Computed values

We ran vdW-DF-cx on Mg2NiN2 (C2/m) (+3% biaxial strain in the (001) plane) (remark: doubtful: it relaxed to a cell whose proportions differ from the given one's by over 8%) and found that its atomic volume is 12 A^3/atom.

When Rb2Li2MgZnSe4 (#21) is calculated with r2SCAN+D3(BJ)-ATM, the atomic volume is 25 A^3/atom.

We ran r2SCAN+SOC on VMoN (#74) and found that its atomic volume is 11 A^3/atom.

When LiSr2CuBi2 (#187) is calculated with r²SCAN, the atomic volume is 28 A^3/atom.

When TiTa2WN4 (#156) is calculated with PBEsol, the atomic volume is 10 A^3/atom.

We ran PBEsol+D3(BJ) on MgZn2F6 (#162) (pressurized to 16 GPa) and found that its atomic volume is 10 A^3/atom.

When RbVCl6 (#216) is calculated with HSE06, the atomic volume is 32 A^3/atom.

When BaAgPSe3 (P21/m) is calculated with r²SCAN, the atomic volume is 25 A^3/atom.

We ran r²SCAN on Sr2BiH2 (I4/mmm) and found that its atomic volume is 23 A^3/atom.

When CdSb2 (#33) is calculated with HSE06, the atomic volume is 36 A^3/atom.

We ran PBEsol on NaRhS2 (P-3m1) and found that its atomic volume is 18 A^3/atom.

We ran r²SCAN on TiRu5 (#65) and found that its atomic volume is 14 A^3/atom.

When full-Heusler ZrNi2Sn is calculated with LAK, the atomic volume is 16 A^3/atom. As measured, it has a volume of 15.38 Å³/atom (diffraction).

When α-vanadium pentoxide (+0.5% (001) biaxial strain) is calculated with PBEsol, the atomic volume is 13 A^3/atom. In experiments on unstrained V2O5 (Pmmn), the volume is 12.91 Å³/atom (diffraction).

We ran PBEsol on VMo (#227) and found that its atomic volume is 14 A^3/atom.

We ran PBEsol on CoIrNi2Cu8 (#139) and found that its atomic volume is 11 A^3/atom.